According to vdW-DF-cx, Hf3NbN4 in R-3m has a volume of 11.4 Å³ per atom.

According to DFT (PBEsol), Ge5Sn7 in Pmm2 has a volume of 29.5 Å³ per atom.

According to DFT (PBE), Fe3Cr3Ta6C2 in Imm2 has a volume of 13.3 Å³ per atom.

At the rVV10 level, Ta2Si4C5 in R-3m (4.5 GPa) shows a volume of 11.3 Å³ per atom.

According to DFT (PBEsol), Zn2Ag2LaNa in Cm (uniaxial [010] strain of +0.8%) has a volume of 21.3 Å³ per atom.

At the RPBE level, ReO3 in P6322 (ε_biax = -1.5% in the (0001) plane) shows a volume of 11.8 Å³ per atom. Measurements on unstrained ReO3 (Pm-3m) find a volume of 13.02 Å³/atom (diffraction).

At the PBE+D3 level, rock-salt SrO in Fm-3m shows a volume of 17.2 Å³ per atom. Experimentally, it has a volume of 17.19 Å³/atom (298 K, diffraction).

According to PET-OMat-S (machine-learned potential), TaNbN2 in Pm has a volume of 11.7 Å³ per atom.